Simulation summary

crystal  symmetry  case  method  remark  result  measured
NdBi(PO4)2  I-4m2  -  HSE  4f levels left out  calculated band gap with spin-orbit coupling 4.88 eV; calculated least direct gap with spin-orbit coupling 4.91 eV  -
ScZrFe2  Fm-3m  -  r²SCAN  With all its spins parallel, the crystal lies 5.4 meV per spin above this order in r2SCAN, which is far more than in the model. So its spins don't follow the model, and none of these values can be relied on  mean spins with what they induce (Fe) 1.13 μB  -
β-Ag2MoO4  -  single point on the r2SCAN geometry  G0W0 from HSE06  -  calculated band gap 4.5 eV  optical gap 3.38 eV (the highest of five samples, the lowest being 3.30 eV, at an unstated temperature, by diffuse reflectance, on a powder)
MnP-type RhSi  -  -  r²SCAN  -  electrons part of thermal expansion 0.2 ppm/K  -
CaAu2Ge2  I4/mmm  -  r²SCAN  -  field gradient Vzz (Au) -3.76 ×10²¹ V/m²; field gradient's asymmetry (Au) 0.00  -
Pb2ZrTiO6(110) (I4mm) [perovskite (100)] with a Co2AlSi2(01-11) (P-3m1) overlayer  -  -  r2SCAN+rVV10 with HSE06 band edges  this method failed a lab check: a barrier's change between two metals on one substrate  electron barrier 0.19 eV  -
Ni9IrGe2  P4/mmm  -  r2SCAN + SOC  -  orbital moments (spins along c, Ir) 0.128 μB; orbital moments (spins along a, Ir) 0.198 μB  -
TaCrCo  Imma  -  r²SCAN  -  Curie Weiss temperature 149 K  -